rhombohedral KYCdSeS2 [R3m]
functional: HSE06
calculated least direct gap: 2.89 eV
calculated band gap with spin-orbit coupling: 2.68 eV

orthorhombic Cu2Al2TeSe3 [Fmm2]
functional: HSE06+D3
calculated least direct gap: 1.83 eV
calculated band gap with spin-orbit coupling: 1.78 eV
density: 5.10 g/cm³
energy above competing phases: 29 meV/atom

orthorhombic manganese dioxide (MnO2) [Pbcn]
functional: r2SCAN+U
calculated least direct gap: 1.41 eV
experiment: MnO2 (β, P42/mnm): band gap = 0.26 eV

monoclinic K3NaSn2S6 [C2/m]
functional: HSE06
calculated least direct gap: 2.73 eV
calculated band gap with spin-orbit coupling: 2.54 eV

orthorhombic Sr2Bi2O5 [Pnma]
functional: HSE06
calculated least direct gap: 3.25 eV

AuBSe2 [I-42d]
functional: HSE06+D3
calculated least direct gap: 1.84 eV
calculated band gap with spin-orbit coupling: 1.78 eV
density: 8.37 g/cm³
energy above competing phases: 158 meV/atom

orthorhombic Mn2(TeO3)3 [P2_12_12_1]
functional: HSE06
calculated least direct gap: 2.17 eV

trigonal Mg2Sc2Hf2O9 [P-3c1]
functional: HSE06
calculated least direct gap: 6.33 eV
density: 6.12 g/cm³
energy above competing phases: 68 meV/atom

monoclinic Pd(SeO3)2 [P2_1/c]
functional: r2SCAN+rVV10
calculated least direct gap: 1.32 eV

orthorhombic Zn3BeTe4 [Cmcm]
functional: r2SCAN+rVV10
calculated least direct gap: 2.10 eV

monoclinic KMg2Al2SbTe4 [C2]
functional: HSE06
calculated least direct gap: 2.62 eV
calculated band gap with spin-orbit coupling: 2.42 eV

rhombohedral ordered GeSe0.5S0.5 [R3m]
functional: HSE06
calculated least direct gap: 0.89 eV
calculated band gap with spin-orbit coupling: 0.46 eV
experiment: GeSe0.5S0.5 (alloy, Pnma): smallest direct gap = 1.38 eV (polarised absorption and photoreflectance), band gap = 1.38 eV (polarised absorption and photoreflectance)

orthorhombic Ba3Al2As4 [Pnma]
functional: HSE06
calculated least direct gap: 1.75 eV
calculated band gap with spin-orbit coupling: 1.68 eV

Ba7Hf4O13(O2)2 [C2/c]
functional: HSE06
calculated least direct gap: 5.16 eV

cubic Ag6VCl8 [Fm-3m]
functional: HSE06
calculated least direct gap: 2.22 eV

orthorhombic ordered W0.5Mo0.5S2 [Pmma]
functional: HSE06
calculated least direct gap: 2.00 eV
calculated band gap with spin-orbit coupling: 1.40 eV
experiment: W0.5Mo0.5S2 (alloy, P63/mmc): smallest direct gap = 1.86 eV (300 K, A exciton transition energy, exciton binding not added); W0.5Mo0.5S2 (alloy, P63/mmc): band gap = 1.4 eV (photoluminescence at ambient conditions)